DFT results

TaNbS5 in Pm / DFT (r2SCAN) / cell volume per atom: 24.6 Å^3/atom
cubic perovskite MgTiO3 / WC / cell volume per atom: 11.0 Å^3/atom [measured: MgTiO3 (R-3): volume 10.25 Å³/atom (diffraction)]
Al3BN2As2 in Pmm2, orthorhombic / DFT (PBE) / enthalpy of formation: -0.30 eV/atom
CsRbZrF6 in P3m1, trigonal / optB88-vdW / theoretical bandgap energy: 7.08 eV
ordered Zr0.5Hf0.5O2 in I-4m2, tetragonal / DFT-LDA / average electron effective mass: 0.60 m₀
SnSi2Ge3 in I-4m2, tetragonal / DFT (PBEsol) / wavenumber of the lowest-lying optical phonon at the Brillouin zone centre (negative if imaginary): 60.29 1/cm
ZnSnSb2 in I-42d, -1.2% biaxial strain in the (001) plane / DFT (PBEsol) / theoretical bandgap energy: 0.00 eV [measured: unstrained ZnSnSb2 (chalcopyrite, I-42d): band gap 0.4 eV (298 K)]
ordered GeS0.5Se0.5 in R-3m, rhombohedral / LAK (remark: doubtful: the gap is so narrow that the bands may be inverted) / average electron effective mass: 0.11 m₀
tetragonal Mg2TiO4 / DFT (r2SCAN) (remark: doubtful) / hole eff. mass (directional harmonic avg.): 1.614 m₀
MoReS4 in P-6m2, hexagonal, at 2 GPa / PBE+D3(BJ) / cell volume per atom: 16.4 Å^3/atom
AgTaO3 in R-3c, rhombohedral / DFT (PBEsol) / density ρ: 9.344 g/cc / ⟨dNN⟩: 2.066 Å / cell parameter a: 5.478 Å / c lattice constant: 13.82 Å / average nearest-neighbor distance at the 6-coordinate Ag site: 2.590 Å [measured: AgTaO3 (perovskite type): density 9.244 g/cm³ (X-ray cell volume)]
FePtB2 in Pmc21, orthorhombic / WC / cell volume per atom: 9.2 Å^3/atom
ordered InP0.5As0.5 in R3m, rhombohedral / DFT (PBE) / cell volume per atom: 28.0 Å^3/atom
BaCaRu2O6 in I-42m, on the lattice of SrCaRu2O6 / DFT (PBE) / D(E) averaged from about 0.2 eV below to about 0.2 eV above EF: 0.770 states/eV per atom
alpha-NaAlO2 in R-3m, rhombohedral / DFT (PBE) / average electron effective mass: 0.38 m₀
ZrVW in Imma, orthorhombic / revPBE / D(E) averaged from about 0.2 eV below to about 0.2 eV above EF: 1.205 states/eV per atom